Simulation summary

With DFT-r2SCAN, we obtain for Mo3PdSe8 (space group R-3) (remark: without LO-TO splitting) a top optical phonon of 217 cm⁻¹.
With OFR2, we obtain for L12 TiIr3 (space group Pm-3m) (+2% biaxial strain in the (001) plane, other dimensions held) a density of states within about 0.2 eV of the Fermi level of 0.729 states/eV per atom, a mean Fermi velocity of 4.541 10⁵ m/s, an energy relative to the unstrained cell of 23.54 meV/atom and a mean in-plane stress, positive in tension of 13.02 GPa.
As measured, BaSiF6 (R-3m) has a volume of 13.08 Å³/atom (diffraction). Calculations on barium fluorosilicate (BaSiF6) (space group R-3m) with DFT (LDA) yield a volume of 12.3 Å³ per atom.
With DFT-r2SCAN, we obtain for WPtAg (space group P4/nmm) a lattice constant a of 2.788 Å, a lattice constant c of 12.35 Å, a density of 16.84 g/cm³, a mean distance to the nearest neighbour of 2.736 Å, a shortest distance from Pt to its first shell of neighbours of 2.710 Å and a longest distance from Pt to its first shell of neighbours of 2.928 Å.
With r2SCAN+rVV10, we obtain for Rb2ZnGeSe4 (space group I-42m) (-2% biaxial strain in the (100) plane) an energy relative to the unstrained cell of 5.076 meV/atom and a mean in-plane stress, positive in tension of -1.517 GPa.
Calculations on SnBiF5 (space group C2/c) with DFT-r2SCAN yield a volume of 20.0 Å³ per atom.
Calculations on Mg5Zn (space group P-62m) with DFT-r2SCAN yield a resistivity from phonons at 300 K (in the basal plane) of 9.255 μΩ cm, a resistivity from phonons at 300 K (along c) of 6.404 μΩ cm, an electron-phonon coupling constant λ of 0.309 and an electrons' mean free path at 300 K of 15.94 nm.
Calculations on In2Ga2BAs5 (space group I-4m2) (+3% uniaxial strain along [110]) with PET-OMAD-S (machine-learned potential) yield a lowest optical phonon at the zone centre (negative if imaginary) of 45.05 cm⁻¹.
Calculations on Cu2C (space group Fm-3m) with DFT-PBEsol yield an elastic constant C44 of 50.94 GPa, a Poisson's ratio (Hill average) of 0.339, a longitudinal speed of sound in a polycrystal of 6.255 km/s, a transverse speed of sound in a polycrystal of 3.089 km/s and an elastic Debye temperature of 481.2 K.
Calculations on MgTi4InN2 (space group P-6m2) with DFT-r2SCAN yield a lattice constant a of 3.072 Å, a lattice constant c of 14.19 Å, a density of 5.136 g/cm³ and a mean distance to the nearest neighbour of 2.317 Å.
With AM05, we obtain for RbKSb2F8 (space group C2) a mean electron mass of 1.50 electron masses.
Calculations on Co6Zn3Si2Ge (space group Cmmm) with DFT-HSE06 yield a density of states within about 0.4 eV of the Fermi level of 0.358 states/eV per atom.